{"compound": "anatase-type ZrO2", "system": "-1.5% axial strain in the [001] direction", "method": "DFT-r2SCAN", "volume [Å³ per atom]": 14.3, "observed": "unstrained ZrO2 (P21/c): volume 11.88 Å³/atom (diffraction)"}
{"compound": "RhMnS4", "space_group": "P2_1/c, monoclinic", "method": "DFT (LDA)", "volume [Å³ per atom]": 13.7}
{"compound": "geikielite (MgTiO3)", "space_group": "R-3, rhombohedral", "method": "DFT-r2SCAN", "calculated smallest direct gap [eV]": 4.075, "observed": "band gap 3.7 eV (geikielite)"}
{"compound": "AlVO4", "space_group": "I-4m2, tetragonal", "system": "(100) biaxial strain, ε = +0.5%", "method": "DFT-PBEsol", "remark": "doubtful", "hole mass (harmonic mean over directions) [m_e]": 1.932}
{"compound": "ordered Na0.5Li0.5S", "space_group": "P6_3/mmc, hexagonal", "system": "(0001) biaxial strain, ε∥ = +3%, ε⊥ = 0", "method": "GW (G0W0 from PBE)", "calculated smallest direct gap [eV]": 2.700}
{"compound": "Au", "method": "DFT-PBE", "bulk modulus [GPa]": 147, "observed": "bulk modulus 169 GPa (298 K)"}
{"compound": "hexagonal close-packed Al", "system": "(0001) biaxial strain, ε = -0.5%", "method": "DFT-PBEsol", "calculated band gap [eV]": 0.00, "observed": "unstrained Al (Fm-3m): band gap 0 eV (a metal, no gap)"}
{"compound": "CdSnGe2O7", "space_group": "C2, monoclinic", "system": "-2% axial strain in the [100] direction", "method": "DFT-PBEsol", "volume [Å³ per atom]": 12.9}
{"compound": "CdCrBO4", "space_group": "Ccc2, orthorhombic", "method": "PBE+U", "net moment [μB per atom]": 0.43}
{"compound": "SnSiS2F2", "space_group": "Pmn21", "method": "rev-vdW-DF2", "energy of formation [eV per atom]": -1.47}
{"compound": "MgPbO2", "space_group": "P4mm, tetragonal", "method": "PBE+D3(BJ)", "mean electron mass [electron masses]": 0.55}
{"compound": "eskolaite (Cr2O3)", "method": "DFT (LDA)", "calculated smallest direct gap [eV]": 1.040, "observed": "Cr2O3 (corundum, R-3c): smallest direct gap 3.2 eV (film, 300 K, UV-Vis-IR absorption)"}
{"compound": "LaPd2Al3", "space_group": "P6/mmm, hexagonal", "method": "DFT-PBEsol", "density of states within about 0.2 eV of the Fermi level [states/eV per atom]": 0.463}
{"compound": "CdIn2O4", "space_group": "Imma", "system": "-0.75% biaxial strain in the (001) plane", "method": "DFT-PBEsol", "energy relative to the unstrained cell [meV/atom]": 0.740, "mean in-plane stress, positive in tension [GPa]": -1.020}
{"compound": "Li4NiHg2Sn", "space_group": "R3m, rhombohedral", "method": "DFT-PBEsol", "elastic constant C33 [GPa]": 123.5, "elastic constant C44 [GPa]": 22.85, "Poisson's ratio (Hill average)": 0.318, "longitudinal speed of sound in a polycrystal [km/s]": 3.597, "transverse speed of sound in a polycrystal [km/s]": 1.858, "elastic Debye temperature [K]": 246.6}
{"compound": "L12 ScPt3", "space_group": "Pm-3m, cubic", "method": "rSCAN", "volume [Å³ per atom]": 15.8, "observed": "volume 15.50 Å³/atom (diffraction)"}
{"compound": "In2Al3N2As3", "space_group": "R3m, rhombohedral", "method": "MACE-MPA-0 (machine-learned potential)", "elastic constant C11 [GPa]": 45.72, "elastic constant C12 [GPa]": 99.46, "elastic constant C13 [GPa]": 62.85, "elastic constant C33 [GPa]": 147.4, "elastic constant C44 [GPa]": 20.45}
{"compound": "ordered MoS0.5Se1.5", "space_group": "P3m1, trigonal", "method": "GFN1-xTB (tight binding)", "remark": "doubtful: it relaxed to a cell whose proportions differ from the given one's by over 8%", "volume [Å³ per atom]": 19.6}
{"compound": "Ga5AlN6", "space_group": "Cm, monoclinic", "system": "(001) biaxial strain, ε∥ = +2.4%, ε⊥ = 0", "method": "PET-OMAD-S (machine-learned potential)", "energy relative to the unstrained cell [meV/atom]": 17.63, "mean in-plane stress, positive in tension [GPa]": 9.870}
{"compound": "ordered Ga0.75Al0.25", "space_group": "P4/mmm, tetragonal", "method": "DFT-PBE", "remark": "without LO-TO splitting", "top optical phonon [cm⁻¹]": 220}
{"compound": "Ba3MgNb2O9", "space_group": "P-3m1, trigonal", "system": "-2.4% axial strain in the [0001] direction", "method": "DFT-r2SCAN", "hole mass (harmonic mean over directions) [m_e]": 1.362, "energy relative to the unstrained cell [meV/atom]": 6.693, "uniaxial stress, positive in tension [GPa]": -6.326}
{"compound": "GaBNP", "space_group": "P3m1, trigonal", "system": "at the lattice parameters of InBNP", "method": "DFT-PBEsol", "shear modulus (Hill average) [GPa]": 92.23, "Young's modulus (Hill average) [GPa]": 194.7, "elastic constant C11 [GPa]": 223.4, "elastic constant C12 [GPa]": 12.93, "elastic constant C13 [GPa]": -6.69, "elastic constant C33 [GPa]": 212.0}
{"compound": "Rb2CaH4", "space_group": "I4/mmm", "system": "-3% biaxial strain in the (110) plane, other dimensions held", "method": "PET-MAD-S 1.6 (machine-learned potential)", "remark": "without LO-TO splitting", "top optical phonon [cm⁻¹]": 1248}
{"compound": "CsCl-type DyZn", "method": "DFT-PBE", "volume [Å³ per atom]": 23.6}
{"compound": "RbAgCuBr4", "space_group": "I-4m2, tetragonal", "method": "DFT-PBE", "density of states within about 0.4 eV of the Fermi level [states/eV per atom]": 0.218}
{"compound": "CaI2", "system": "sheet", "method": "DFT-HSE06", "electron affinity [eV]": 2.36}
{"compound": "TaSi3C2Ge2", "space_group": "P3m1, trigonal", "method": "DFT-r2SCAN", "density of states within about 0.2 eV of the Fermi level [states/eV per atom]": 0.341}
{"compound": "WMnB8", "space_group": "P2/m", "method": "WC", "density of states within about 0.2 eV of the Fermi level [states/eV per atom]": 0.147, "spin polarisation near the Fermi level [%]": 15.70, "largest spin moment on one atom [μB]": 0.606}
{"compound": "lonsdaleite (C)", "space_group": "P63/mmc", "method": "GW (G0W0 from PBE)", "calculated smallest direct gap [eV]": 6.647, "observed": "C (diamond): smallest direct gap 7.3 eV (E0' transition)"}
{"compound": "TaNbAsP", "space_group": "Pc, monoclinic", "system": "(010) biaxial strain, ε = -1.6%", "method": "DFT-PBE", "longest distance from Ta to its first shell of neighbours [Å]": 2.618, "strain normal to the (010) plane [%]": 0.674}
{"compound": "GeSi5N8", "space_group": "Pm", "system": "+1.12% shear strain between [001] and [010]", "method": "DFT-PBE", "calculated smallest direct gap [eV]": 4.079}
{"compound": "ordered Si0.5Ge0.5O2", "space_group": "P-42_1m, tetragonal", "method": "DFT (LDA)", "calculated smallest direct gap [eV]": 2.541}